compound & symmetry & system & measured & theory & remark & result \\
\hline
Mo1 S4 Se4 W3 & #8 & biaxial ε$_∥$ = +1.6%, (100) plane & - & PBE0@PBE & - & calculated minimum direct band gap 2.533 eV \\
Mg3 S5 Se1 Zn3 & #156 & - & - & PET-OMat-S (machine-learned potential) & - & C44 18.84 GPa; ν$_H$ 0.324; longitudinal sound velocity v$_l$ (polycrystalline) 5.327 km s⁻¹; transverse wave speed c$_T$ in a polycrystalline solid 2.719 km s⁻¹; Debye temperature from elastic wave velocities 322.6 K \\
Ba1 Ca2 P2 & #36 & - & - & PBEsol & - & D$_{calc}$ 3.267 g/cm^3; mean distance to the closest neighbouring atom 2.923 Å; cell parameter a 4.492 Å; b 18.14 Å; unit cell dimension c 6.972 Å; average first-shell bond length around the P site 3.025 Å \\
ordered AlSe$_{0.5}$S$_{0.5}$ & - & freestanding sheet, in the unit cell of Ga$_2$SeS & - & PBE0@PBE & - & calculated minimum direct band gap 4.103 eV \\
Si11 Sn1 & #156 & biaxial ε$_∥$ = -0.75%, (0001) plane & - & GFN1-xTB (tight binding) & - & D(E) averaged from about 0.4 eV below to about 0.4 eV above E$_F$ 0.111 states/eV per atom; E$_{strain}$ 1.482 meV per atom; average in-plane stress (tensile positive) -1.245 GPa \\
Mg3Zn2O5 & R-3m & at 4 GPa & - & r²SCAN+rVV10 & - & electron effective mass m* 0.37 mₑ \\
C5 Cr1 Hf2 Ti2 & #166 & biaxial ε$_∥$ = -1%, (0001) plane & - & PET-OMat-S (machine-learned potential) & - & E$_{strain}$ 3.298 meV per atom; average in-plane stress (tensile positive) -4.902 GPa \\
C14 TaMn$_2$ & - & biaxially strained by -3% in the (10-10) plane, cell otherwise fixed & - & PBEsol & doubtful & net magnetic moment μ 0.00 μB per atom \\
ordered Hf$_{0.5}$Ti$_{0.5}$O$_2$ & #14 & uniaxial strain ∥ [100]: +1% & - & PET-MAD-S 1.6 (machine-learned potential) & - & E$_{strain}$ 0.673 meV per atom; tension-positive uniaxial stress 1.877 GPa \\
Y2ScBN4 & Cm & - & - & PBEsol & - & B$_0$ 83 GPa \\
Nb1 O6 Ru1 Sr2 & #12 & biaxially strained by +1.6% in the (001) plane, cell otherwise fixed & - & MACE-MPA-0 (machine-learned potential) & - & E$_{strain}$ 6.741 meV per atom; average in-plane stress (tensile positive) 5.021 GPa \\
Cd2 Mg1 S4 Zn1 & #6 & biaxial ε$_∥$ = -1.2%, (001) plane & - & PET-OMat-S (machine-learned potential) & - & cell volume per atom 23.6 Å³/atom \\
Rb2SeBr6 & Fm-3m & - & - & r²SCAN & - & ν$_H$ 0.268; longitudinal sound velocity v$_l$ (polycrystalline) 2.438 km s⁻¹; transverse wave speed c$_T$ in a polycrystalline solid 1.372 km s⁻¹; Debye temperature from elastic wave velocities 141.2 K \\
Cu1 Ni1 & #187 & biaxial ε$_∥$ = -1%, (0001) plane & - & PET-OMat-S (machine-learned potential) & - & E$_{strain}$ 2.671 meV per atom; average in-plane stress (tensile positive) -3.929 GPa \\
As2 Ga1 In3 P2 & #25 & - & - & LDA & - & formation enthalpy -0.23 eV atom⁻¹ \\
NbZrSi2O8 & I-4m2 & - & - & PBEsol & - & cell parameter a 6.593 Å; unit cell dimension c 5.924 Å; D$_{calc}$ 4.749 g/cm^3; mean distance to the closest neighbouring atom 1.714 Å \\
Cr1 Mo1 N4 W2 & #156 & - & - & PET-OMat-S (machine-learned potential) & - & G$_{VRH}$ 179.4 GPa; isotropic Young's modulus in the Voigt–Reuss–Hill (VRH) scheme 449.9 GPa; C11 531.5 GPa; C12 190.7 GPa; C13 160.9 GPa; C33 661.8 GPa \\
ordered GaAs$_{0.75}$P$_{0.25}$ & #215 & - & - & PBEsol & - & cell parameter a 5.606 Å; D$_{calc}$ 5.040 g/cm^3; mean distance to the closest neighbouring atom 2.405 Å \\
3R-MoS2 & R3m & -1% uniaxial strain along [0001] & unstrained MoS2 (R3m): volume 17.61 Å³/atom (diffraction) & GFN1-xTB (tight binding) & doubtful: it relaxed to a cell whose proportions differ from the given one's by over 8% & cell volume per atom 17.6 Å³/atom \\
AlVC2 & P3m1 & -1% biaxial strain in the (0001) plane & - & PBE & - & D(E) averaged from about 0.2 eV below to about 0.2 eV above E$_F$ 0.203 states/eV per atom; E$_{strain}$ 3.113 meV per atom; average in-plane stress (tensile positive) -4.424 GPa \\
Mo1 N2 Nb1 & #187 & - & - & PBEsol & - & cell volume per atom 10.1 Å³/atom \\
Ag2 Bi1 Ca4 Pb1 & #166 & - & - & LDA & - & D(E) averaged from about 0.2 eV below to about 0.2 eV above E$_F$ 0.290 states/eV per atom \\
In2 N5 Sc2 Y1 & #160 & uniaxial strain ∥ [1-100]: +1.5% & - & PBE & - & average lateral strain -0.319 % \\
Pd1 Re1 Se4 & #156 & under 0.5 GPa pressure & - & rev-vdW-DF2 & - & net magnetic moment μ 0.16 μB per atom \\
BaSc2HfO6 & R32 & - & - & r²SCAN & - & calculated minimum direct band gap 3.447 eV \\
TiTaVSi6 & P2 & +1% uniaxial strain along [010] & - & PBEsol & - & D(E) averaged from about 0.2 eV below to about 0.2 eV above E$_F$ 0.302 states/eV per atom; E$_{strain}$ 1.742 meV per atom; tension-positive uniaxial stress 4.293 GPa \\
Bi2 O6 Pb1 Ti1 & #146 & biaxial ε$_∥$ = +2%, (0001) plane & - & r²SCAN & - & electron effective mass m* 0.81 mₑ \\
Ga1 O4 Sc1 Zn1 & #160 & - & - & PBEsol & - & calculated energy gap 2.35 eV \\
Ag1 Mo2 Pt1 & #25 & uniaxial strain ∥ [010]: -2.4% & - & vdW-DF-cx & - & D(E) averaged from about 0.2 eV below to about 0.2 eV above E$_F$ 0.549 states/eV per atom \\
B2 N1 P1 & #38 & under 1 GPa pressure & - & HSE06@PBE & - & calculated minimum direct band gap 1.808 eV \\
Cl1 O4 Tl1 & #216 & - & - & r²SCAN & - & electron effective mass m* 0.80 mₑ \\
ordered W$_{0.5}$Mo$_{0.5}$N & #156 & - & - & PET-OMat-S (machine-learned potential) & - & C44 208.7 GPa \\